When Na (bcc, Im-3m) is measured, the shear modulus is 2.52 GPa and the Young's modulus is 6.8 GPa. We ran PET-OMAD-S (machine-learned potential) on hexagonal close-packed sodium and found that its modulus of rigidity (Hill average) is 2.74 GPa, its VRH Young's modulus is 7.39 GPa, its C11 is 11.84 GPa, its C12 is 8.22 GPa, its C13 is 4.11 GPa and its C33 is 15.82 GPa.

Experimentally, RuAl (Pm-3m) has a shear modulus of 106 GPa (polycrystal, experimental column of Table 8), a Young's modulus of 271 GPa (polycrystal, experimental column of Table 8) and a Poisson's ratio of 0.28 (polycrystal, experimental column of Table 8). When RuAl (P213) is calculated with PET-OMAD-S (machine-learned potential), the modulus of rigidity (Hill average) is 77.00 GPa, the VRH Young's modulus is 203.9 GPa, the C11 is 289.8 GPa, the C12 is 145.3 GPa, the C44 is 80.32 GPa and the Poisson's ratio (Hill) is 0.324.